[GFN1-xTB (tight binding)] Al₃Ga₃P₂As₄ (P-4m2, #115), 1 + 1 superlattice: volume = 22.4 Å³/atom
[PET-OMAD-S+D3(BJ) (machine-learned potential)] bulk Janus 3R-MoSSe: volume = 17.3 Å³/atom
[EAM (force field)] ordered Zr₀.₅Ti₀.₅ (P-6m2, #187), 3 + 3 superlattice: volume = 20.6 Å³/atom
[SevenNet-l3i5 (machine-learned potential)] MgSiO3 (C2/m): volume = 9.4 Å³/atom [experiment: MgSiO3 (Pbca): volume 10.42 Å³/atom (diffraction)]
[rev-vdW-DF2] WMoSe₂S₂ (P-6m2, #187), 2 + 2 superlattice: volume = 19.5 Å³/atom
[GFN1-xTB (tight binding)] Co₂Ni₂Si₃Ge (P1, #1), 2 + 2 superlattice: volume = 12.9 Å³/atom
[SevenNet-l3i5 (machine-learned potential)] CoNiB₂ (Amm2, #38): volume = 7.9 Å³/atom
[optB88-vdW] Ni₂SnBi (P-6m2, #187), 1 + 1 superlattice: volume = 18.7 Å³/atom